DFT results

| compound | space group | theory | remark | volume [Å³/atom] | measured |
|---|---|---|---|---|---|
| TaV5Cr2 | I4/mmm | DFT-HSE06 | - | 13.3 | - |
| Ti2ZnAl3 | P2/m | PET-OMAD-S (machine-learned potential) | - | 15.3 | - |
| Zr3AlN | Cmcm | DFT-PBEsol | - | 17.1 | - |
| bismuth selenide (Bi2Se3) | Cm | DFT (LDA) | - | 27.8 | Bi2Se3 (R-3m): volume = 28.38 Å³/atom (diffraction) |
| La4AgAuSi4 | Cm | WC | - | 23.8 | - |
| Zn3Se2Te | P63mc | DFT-PBEsol | - | 24.2 | - |
| Bi3SbS2Se2Te2 | Pm | HSE06+D3 | - | 29.9 | - |
| LiVOsPb | F-43m | PET-MAD-S 1.6+D3(BJ) (machine-learned potential) | - | 15.3 | - |
| Ti3Pt5Ag4 | Cm | DFT-PBEsol | - | 15.7 | - |
| L12 MnPt3 | - | DFT-PBEsol | - | 14.5 | volume = 14.80 Å³/atom (diffraction) |
| HfFeGe | I4/mmm | DFT-PBEsol | - | 15.3 | - |
| LaZnGe | Cmcm | PET-OMAD-S (machine-learned potential) | - | 22.4 | - |
| CaNi3CuAg | Amm2 | DFT-r2SCAN | - | 14.9 | - |
| VCr5 | Cmmm | r²SCAN+rVV10 | - | 11.5 | - |
| Ta3CuAu2Zn6 | Cmmm | BEEF-vdW | - | 16.0 | - |
| MnFeCoNi | P3m1 | PET-OMat-S (machine-learned potential) | - | 10.5 | - |
| HfTi3Pt6Ni6 | Fmm2 | DFT-PBEsol | - | 13.4 | - |
| ZnSe | Cmc21 | vdW-DF2 | - | 25.7 | ZnSe (F-43m): volume = 22.76 Å³/atom (diffraction) |
| Hf5Zr3N4 | Cm | PET-OMAD-S (machine-learned potential) | - | 15.4 | - |
| ZnCd4Se5 | I-4 | DFT-PBEsol | - | 26.9 | - |
| Hg2SeTe | I-42m | DFT-r2SCAN | - | 32.5 | - |
| Zr5TaGe4 | P4/m | DFT-r2SCAN | - | 18.9 | - |
| MoTaAs3 | C2/m | DFT-PBEsol | - | 17.8 | - |
| VCrMoMn3 | I4/mmm | DFT-r2SCAN | doubtful: the cells may be in different spin or electronic states, so their differences needn't come from the stated change | 14.5 | - |
| LiCdInTeSe2 | P1 | DFT-r2SCAN | - | 29.2 | - |
| Ba2Al | C2/m | DFT-PBEsol | - | 45.4 | - |
| Ta8VMo | Cm | DFT-r2SCAN | - | 17.3 | - |
| Zr4Cd2O | P-1 | HSE12s | - | 19.4 | - |
| Li2Mn3Te4 | Cm | PET-OMat-S (machine-learned potential) | - | 27.8 | - |
| Sn2GeN4 | Imma | DFT-r2SCAN | - | 12.1 | - |
| Pb3Sn2STe4 | R3m | DFT-r2SCAN | - | 32.4 | - |
| CaGa2As2O7 | R32 | DFT-r2SCAN | - | 15.3 | - |